Computed values

Formula  Symmetry  System  Functional  Result  expt.
MoAl2GaTe6  P-42m  -  r2SCAN+rVV10  computed band gap 0.56 eV  -
Zn6Mn3Hf4  R-3m  -  r²SCAN  volume 16.1 Å³/atom  -
HfFeNiO5  P21/c  -  r2SCAN+U  volume 10.3 Å³/atom  -
Cu2Ti4Ba  P4/mmm  -  r²SCAN  density 4.90 g/cm³; energy above competing phases 34 meV/atom; states at Fermi level 0.59 per eV per atom  -
Mn3ZnO4  I-42m  -  r²SCAN  gain of a non-collinear order over the lowest collinear one 18.0 meV per magnetic atom; gain of a non-collinear order with the crystal held 23.9 meV per magnetic atom; gain of a non-coplanar order over the lowest flat or collinear one 0.0 meV per magnetic atom; gain of the lowest order found, collinear or not, over the try's own 18.0 meV per magnetic atom; angle between the nearest spins that lie on no one line 120 °; net moment per magnetic atom with spins free to turn 0.00 μB  -
NbF  C2/m  -  r2SCAN+rVV10  energy of formation -2.04 eV/atom  -
InCdSbTe  R3m  -  r2SCAN+rVV10  density 5.63 g/cm³; energy above competing phases 134 meV/atom; cohesive energy 2.54 eV/atom; states at Fermi level 0.10 per eV per atom  -
Fe4O5  Cmcm  -  r2SCAN+U  magnetisation with spins free to turn 0.00 T; net moment per magnetic atom with spins free to turn 0.00 μB  -
Sr2IrO5  Pnma  -  r²SCAN  volume 13.5 Å³/atom  -
AgF2  Pna21  -  HSE06  computed band gap 2.54 eV  AgF2 (alpha-AgF2, Pbca): band gap 2.2 eV (ceramic, spectroscopic ellipsometry)
Mo8Sr8O23  I4/mmm  element: Mo  r²SCAN  mean screening shift of Mo 3d5/2 -0.33 eV  -
Mn2Be2Zn9As2Te10  P42/nmc  -  HSE06  computed least direct gap 1.84 eV; computed band gap with spin-orbit coupling 1.56 eV  -
CsI  Fm-3m  -  r2SCAN+rVV10  volume 56.5 Å³/atom  CsI (Pm-3m): volume 47.62 Å³/atom (diffraction)
MgInO2  P42/mmc  -  r²SCAN  volume 14.0 Å³/atom  -
Mg2Ta8V3Be36C30  P4/mmm  -  r²SCAN  density 6.07 g/cm³; energy above competing phases 40 meV/atom; cohesive energy 5.99 eV/atom; states at Fermi level 0.14 per eV per atom  -
MgWN2  R3m  -  r²SCAN  density 10.09 g/cm³; energy above competing phases 14 meV/atom; cohesive energy 5.88 eV/atom  -
SnInGeN3  Pmn21  no spin  r2SCAN+rVV10  density 6.39 g/cm³; cohesive energy 4.18 eV/atom  -
Yb2La2Te5  P21/m  -  r2SCAN+rVV10  density 6.97 g/cm³; energy above competing phases 33 meV/atom; cohesive energy 4.66 eV/atom; states at Fermi level 0.40 per eV per atom  -
Fe3O5  C2/c  double counting: following, bands: pbesol, kelvin: 600  PBEsol+DMFT at 600 K, paramagnetic  gap of the paramagnet by DMFT 0.0 eV; paramagnet's largest lasting local moment along one axis by DMFT 4.60 μB; largest instantaneous local moment along one axis by DMFT 4.64 μB  -
Zr3Hf4N  C2  -  r²SCAN  volume 20.2 Å³/atom  -
ReAlO4  I41md  -  r²SCAN  volume 9.9 Å³/atom  -
MnTi6Ge  Pmma  -  r²SCAN  largest atomic moment 3.54 μB; magnetisation 0.00 T; size of the spin polarisation at Fermi level 0.00 %  -
Fe2CuCa2SrO7  P4/mmm  -  r2SCAN+U  computed band gap 0.16 eV  -
SnAlPtIrHf2Li2(012) surface  I212121  -  r²SCAN  surface energy 1.79 J/m2  -